First-principles data

crystal, space group, case, experiment, functional, computed bandgap energy [eV]
chalcopyrite silver gallium telluride, -, -, band gap = 1.36 eV, DD-r²SCANH with spin-orbit coupling, 1.1
Y5Se2, #15, -, -, LDA, 0.0
CsCuHfTe3, #63, -, -, r²SCAN+rVV10, 0.0
CaSn(BO3)2, #148, start: r²SCAN, -, GW (G0W0@r²SCAN), 7.0